First-principles data

| compound | space group | system | functional | remark | result | expt. |
|---|---|---|---|---|---|---|
| layered perovskite Sr2RuO4 | I4/mmm | - | HISS | - | DOS within ~0.4 eV of EF 0.292 states/eV per atom | - |
| yttrium tantalate(100) | I4_1md | slab thickness = 10.4 Å | r2SCAN | - | ionisation energy 6.88 eV | - |
| Ag2TcBr6 | - | Mg substituting for Ag in a sheet, 1 in 8 | r2SCAN | - | DOS within ~0.4 eV of EF 0.819 states/eV per atom | - |
| Nb2PtPd9 | P4/mmm | neutral Pd vacancy (site 3 of 4), 24-atom cell, from the pure elements | PET-MAD-S 1.6 (machine-learned potential) | - | E_form 2.07 eV | - |
| Ti2In5 | P4/mbm | (100) surface, 5.0 Å film | HSE06 | - | calculated bandgap energy 0.00 eV | bulk Ti2In5 (P4/mbm): band gap = 0 eV (metallic, no gap) |
| In2GaTe2Se | C2 | - | PBEsol | - | DOS within ~0.4 eV of EF 0.401 states/eV per atom | - |
| LaCo2Pt3 | Cmmm | - | HSE06 | - | DOS within ~0.4 eV of EF 0.349 states/eV per atom; electron spin polarization in an energy window around EF -36.55 %; maximum spin magnetic moment on a single atom 2.318 Bohr magnetons | - |
| Ta4Pt5Ge5 | P1 | germanium-site bismuth (Bi_Ge) (9-fold site), 1 in every 10 substituted | AM05 | doubtful: it includes the strain energy of another functional's geometry | ΔE_sub 2.04 eV | - |
| A15 Nb3Te | - | tellurium-site iodine (I_Te), 1 in every 8 substituted | r2SCAN | - | DOS within ~0.4 eV of EF 0.517 states/eV per atom | - |
| RbScS2 | R3m | - | HSE06 | - | mean atomic volume 24.4 A^3/atom | RbScS2 (R-3m): volume = 23.98 Å³/atom (293 K, diffraction) |
| SrMoGeO5 | C2/c | neutral germanium vacancy (V_Ge), calculated in a cell of 32 atoms | PBEsol+DMFT | - | max. long-lived d moment (PM state) 0.521 Bohr magnetons; max. d-shell μ_inst 1.633 Bohr magnetons | - |
| TiTaSi | - | (100) film, about 11 Å thick (on the ordered crystal's own axes), with Hf for the outermost Ti | r2SCAN | - | calculated bandgap energy 0.00 eV | - |